DFT (PBEsol) run on La₄Ti₃O₁₂ (space group No. 148) finished: theoretical width of the largest electronic gap close to EF = 2.944 eV, theoretical gap between the highest occupied and lowest unoccupied levels = 2.944 eV; vs experimental value: band gap = 3.95 eV (powder, diffuse reflectance onset)
DFT (PBE) run on HfZrTiSiO₈ (space group No. 119) finished: K0 = 201 GPa
DFT (r2SCAN) run on Ba₆SnSiO₁₀ (space group No. 121) finished: electron effective mass = 0.61 m₀
DFT (PBEsol) run on Ti₂GeSi₃ (space group No. 21), nickel on the silicon site (next to 3 Ge, 6 Si and 5 Ti), site fraction 1/12 finished: density of electronic states g(E) within roughly 0.4 eV on either side of the Fermi level = 0.532 states/eV per atom
SevenNet-0 (machine-learned potential) run on Hf₂ZrCN₂ (space group No. 44) finished: cell volume per atom = 12.2 Å^3/atom
optB88-vdW run on molybdenum mononitride (space group No. 194), biaxially strained by -0.8% in the (0001) plane finished: density of electronic states g(E) within roughly 0.4 eV on either side of the Fermi level = 0.408 states/eV per atom
hybrid DFT (HSE06) run on Cd₂SeTe (space group No. 115), biaxially strained by +2% in the (001) plane finished: theoretical width of the largest electronic gap close to EF = 1.407 eV, theoretical gap between the highest occupied and lowest unoccupied levels = 1.407 eV
HSE06@PBE run on La₂B₄O₈BrCl (space group No. 1) finished: theoretical Eg = 6.63 eV
DFT (r2SCAN) run on Sc₃AlIn₂N₆ (space group No. 157), neutral missing scandium atom, 36 atoms/cell finished: average outward displacement of the defect's nearest neighbors = 0.151 Å, largest host-atom relaxation distance = 0.221 Å
PET-OMat-S (machine-learned potential) run on Ir₄Pd₄Ge₃Si₅ (space group No. 6) finished: cell volume per atom = 15.4 Å^3/atom
DFT (PBE) run on zircon-type hafnium orthosilicate, niobium on the hafnium site, Nb doping level: 25% finished: net spin magnetization integrated over the cell = 0.999 μB
revTPSS run on InGaSe₂ (space group No. 160) finished: electron effective mass = 0.09 m₀
DFT (LDA) run on delta-WN (space group P-6m2), (11-20) surface, 8.5 Å film finished: surface energy σ = 2.19 J/m²
DFT (PBE) run on orthorhombic germanium monoselenide, freestanding sheet, thickness of 2 layers (remark: doubtful) finished: electron effective mass = 0.16 m₀
DFT (PBEsol) run on Mo₃Ag₂ (space group No. 12), (100) facet, 20.4 Å thick finished: work function = 4.13 eV
DFT (r2SCAN) run on Sc₂AlN₃ (space group No. 71) finished: theoretical width of the largest electronic gap close to EF = 0.914 eV, theoretical gap between the highest occupied and lowest unoccupied levels = 0.914 eV
DFT (PBEsol) run on 2H-silicon carbide (space group No. 186), (101̄0) facet, 16.0 Å thick hydrogen-passivated film finished: electron affinity = 2.54 eV
DFT (PBEsol) run on CaCdGeP₂ (space group No. 186), silver on the cadmium site, site fraction 1/6 finished: unit-cell edge length a = 3.944 Å, c = 16.68 Å, average of the 4 shortest interatomic distances from the doping site = 2.465 Å, relative change in volume per atom = -0.915 %
DFT (r2SCAN) run on 2H-barium manganite (space group No. 194) (remark: not the ground state; doubtful: it includes the strain energy of another functional's geometry) finished: formation enthalpy = -2.58 eV/atom
AM05 run on Hg₂STe (space group No. 160), (112̄0) facet, 8.8 Å thick finished: ionization energy = 5.11 eV
r²SCAN+D3(BJ) run on Hf₂TiVO₈ (space group No. 1), neutral vanadium-on-hafnium antisite (site 2 of 2), 36-atom supercell, elemental reference states (remark: doubtful: it includes the strain energy of another functional's geometry) finished: formation energy = 3.17 eV
rVV10 run on Co₂Cu₂Al (space group No. 44) finished: density of electronic states g(E) within roughly 0.2 eV on either side of the Fermi level = 0.662 states/eV per atom, near-EF spin polarization = -37.57 %, largest atomic spin magnetic moment = 1.461 μB
MACE-MPA-0 (machine-learned potential) run on GeSi₂C₂Sn (space group No. 156) finished: elastic constant C44 = 45.52 GPa
DFT (PBEsol) run on SnGe (space group No. 51), (100) facet, 4.3 Å thick hydrogen-passivated film finished: ionization energy = 4.86 eV